1. CrPdSb₂, slab cut parallel to the (10-10) plane, film thickness ~7 Å: DFT (PBEsol) work function 4.73 eV
2. BiMn (space group P6₃/mmc, hexagonal), (10-10) surface plane, film thickness 14.6 Å: r2SCAN meta-GGA work function 4.34 eV
3. TiGeSi (space group C2/c, monoclinic), (010) surface plane, film thickness 12.5 Å: DFT (PBE) work function 4.51 eV
4. LaIrSi3 (space group I4mm), (100) surface, 4.3 Å film: DFT (PBE) work function 4.25 eV
5. ZrSiS (space group P4/nmm, tetragonal), (100) surface plane, film thickness 10.5 Å: DFT (PBEsol) work function 4.47 eV
6. TaNi3 (space group Pmmn), (100) surface, 4.2 Å film: DFT (PBEsol) work function 4.78 eV
7. L11 PdPt, (11-20) surface plane, film thickness 5.6 Å: DFT-LDA work function 5.48 eV
8. AlCuAg (space group C2/m, monoclinic), (100) surface plane, film thickness 6.6 Å: DFT-LDA work function 4.72 eV
9. Si3CGe2 (space group I-4m2), (100) surface, 7.2 Å film: DFT (PBE) work function 4.60 eV
10. rutile VO2 (space group P42/mnm), (001) surface, 7.1 Å film: BLYP work function 4.71 eV [observed: VO2 (P21/c): work function = 4.81 eV]
11. VNb, slab cut parallel to the (010) plane, ~14 Å slab cut parallel to the {110} planes of the cubic parent structure: DFT (PBEsol) work function 4.56 eV
12. C54 TiSi₂, (001) surface plane, film thickness 12.7 Å: AM05 work function 3.42 eV [observed: TiSi2 (Fddd): work function = 3.95 eV]
13. FeCo (space group P2₁/m, monoclinic), (010) surface plane, film thickness 7.9 Å: DFT (PBEsol) work function 4.99 eV
14. NbWMo (space group Fmm2), (010) surface, 4.5 Å film: DFT (PBEsol) work function 4.57 eV
15. GeS, Br substituting for S in a sheet, 1 in 16: DFT (PBEsol) work function 4.14 eV
16. cubic ZrC, (001) surface plane, film thickness 7.1 Å: r2SCAN meta-GGA work function 3.78 eV [observed: ZrC (Fm-3m): work function = 3.8 eV]
17. NiCoRu (space group P2₁/m, monoclinic), (010) surface plane, film thickness 5.1 Å: DFT (PBEsol) work function 4.60 eV
18. FeGeSi (space group Ima2, orthorhombic), (010) surface plane, film thickness 11.4 Å: DFT (PBEsol) work function 4.87 eV
19. InTe, Br substituting for Te in a sheet, 1 in 18: DFT (PBEsol) (remark: doubtful) work function 3.87 eV
20. Ni2PAs (space group C2/m), (010) surface, 3.5 Å film: r2SCAN meta-GGA work function 4.90 eV
21. Mo, (110) surface plane, film thickness 4.5 Å: DFT (PBEsol) work function 4.49 eV [observed: work function = 4.95 eV ((110) face)]
22. Al₂NiRu (space group P4/mmm, tetragonal), (110) surface plane, film thickness 12.6 Å: r2SCAN meta-GGA work function 4.84 eV
23. Al₃Ir (space group P6₃/mmc, hexagonal), (11-20) surface plane, film thickness 6.4 Å: DFT (PBEsol) work function 4.59 eV
24. TaHfSe₄, nanosheet: DFT (PBE) work function 4.87 eV
25. NbSnS2Se2 (space group Pm), sheet, 2 layers: PBE+D3(BJ) work function 5.39 eV
26. RuFe2 (space group Fmmm), (100) surface, 7.2 Å film: DFT (PBE) work function 4.05 eV
27. ZrHfN₂ (space group P-6m2, hexagonal), (11-20) surface plane, film thickness 9.5 Å: r2SCAN meta-GGA work function 3.95 eV
28. hcp Pd, (0001) surface plane, film thickness 4.6 Å: DFT (PBEsol) work function 5.37 eV [observed: Pd (Fm-3m): work function = 5.22 eV (polycrystal, photoelectric effect)]
29. Ni₂H (space group R-3m, rhombohedral), (11-20) surface plane, film thickness 6.4 Å: DFT (PBE) work function 4.45 eV
30. ReTe₂ (space group Pa-3, cubic), (001) surface plane, film thickness 13.1 Å: DFT (PBE) work function 4.60 eV
31. WTaSe₄ (space group Cm, monoclinic), nanosheet, 2L: DFT (PBE) work function 5.34 eV
32. Cu₃Ni₂ (space group Immm, orthorhombic), (001) surface plane, film thickness 18.6 Å: optB88-vdW work function 4.98 eV